| Formula | Symmetry | Case | Theory | Remark | Result | measured |
|---|---|---|---|---|---|---|
| tetragonal SnC | P42/mnm | +1% uniaxial deformation along [001] | MACE-MPA-0 (machine-learned potential) | - | energy relative to the unstrained structure 0.745 meV per atom; uniaxial stress σ (positive in tension) 1.365 GPa | - |
| orthorhombic Ti2TaAu | Ama2 | - | PET-OMAD-S (machine-learned potential) | - | volume per atom 16.4 Å³ per atom | - |
| cubic Hf2MoPd | Fm-3m | - | PET-OMAD-S (machine-learned potential) | - | formation enthalpy -0.40 eV per atom | - |
| tetragonal TaCuAl | I4mm | - | MS1 | - | electronic DOS in a window of about ±0.2 eV centered on the Fermi energy 0.401 states/eV per atom; ⟨vF⟩ 5.321 10⁵ m/s | - |
| rhombohedral RuAlCl6 | R-3m | - | rVV10 | not the ground state | magnetization M 0.00 μB per atom | - |
| orthorhombic MgHfAg4 | Cmmm | under 3 GPa | r2SCAN | - | softest optical mode frequency at q = 0 (negative if unstable) 30.97 cm^-1 | - |
| orthorhombic Al2Se3 | Imm2 | - | PBEsol | - | bulk modulus B 31 GPa | - |
| monoclinic LiAlTe2O8 | C2/m | keeping the LiAlSe2O8 lattice | PBEsol | without LO-TO splitting | top zone-centre optical mode 856 cm^-1 | - |
| tetragonal Mg3SnTe4 | P4/mmm | - | PBEsol | - | formation enthalpy -0.67 eV per atom | - |
| orthorhombic Cu2TiTe3 | Imm2 | - | SevenNet-0 (machine-learned potential) | - | G_VRH 7.62 GPa; Young's modulus E in the Hill approximation 21.55 GPa; VRH Poisson's ratio 0.414; isotropic aggregate VP 3.055 km/s; transverse sound velocity vt of the polycrystalline aggregate 1.172 km/s; Debye temperature from elastic constants 130.6 K | - |
| orthorhombic ZrTi2GeO8 | Cmmm | - | PET-OMAD-S (machine-learned potential) | - | volume per atom 10.7 Å³ per atom | - |
| tetragonal NOClF4 | I4cm | under 1.5 GPa | r²SCAN+D3(BJ) | - | volume per atom 13.2 Å³ per atom | - |
| tetragonal BaScIn2 | P4/mmm | - | AM05 | - | electronic DOS in a window of about ±0.2 eV centered on the Fermi energy 0.763 states/eV per atom; ⟨vF⟩ 3.818 10⁵ m/s | - |
| orthorhombic B2PN | Amm2 | - | r²SCAN+rVV10 | - | volume per atom 12.4 Å³ per atom | - |
| MgCd2Sc6Zn3 | Cmmm | - | PET-MAD-S 1.6 (machine-learned potential) | - | transverse sound velocity vt of the polycrystalline aggregate 2.815 km/s; Debye temperature from elastic constants 341.3 K | - |
| L12-ordered Ni3Co | - | - | PBEsol+SOC | - | electronic DOS in a window of about ±0.2 eV centered on the Fermi energy 1.557 states/eV per atom; largest local magnetic moment (spin contribution) 1.684 μ_B; maximum magnitude of the site-projected orbital moment 0.101 μ_B | Ni3Co (Fm-3m): ordered moment 1.9 μB (for Co, neutron diffraction) |
| tetragonal ordered Sn0.25Si0.25Ge0.5 | P-4m2 | under 0.5 GPa | HSE06 | - | calculated E_gap 0.65 eV | - |
| tetragonal TiTaMg2 | P4/mmm | - | HSE06 | doubtful | volume per atom 19.2 Å³ per atom | - |
| L12-ordered Fe3Pt | - | biaxial ε∥ = +2.4%, (110) plane | r²SCAN+rVV10 | - | volume per atom 13.1 Å³ per atom | unstrained Fe3Pt (Pm-3m): volume 14.49 Å³/atom (diffraction) |
| cubic KNaSrSn | F-43m | - | AM05 | - | calculated E_gap 0.73 eV | - |
| orthorhombic WRuCoPd | Pmmm | - | r²SCAN+rVV10 | - | magnetization M 0.33 μB per atom | - |
| β-Ga2Se3 | - | - | PBEsol | - | volume per atom 24.3 Å³ per atom | volume 24.56 Å³/atom (diffraction) |
| orthorhombic BaPdAs2 | Cmcm | - | r2SCAN | without LO-TO splitting | top zone-centre optical mode 196 cm^-1 | - |
| triclinic HgZn4Te3S2 | P1 | - | PBEsol | - | maximum phonon frequency at Γ (simulation cell) 297.1 cm^-1; ΔE_mix vs. I-4 HgZn4S5 and I-4 HgZn4Te5 25.26 meV per atom; directionally averaged hole effective mass (harmonic mean) 0.211 m_e | - |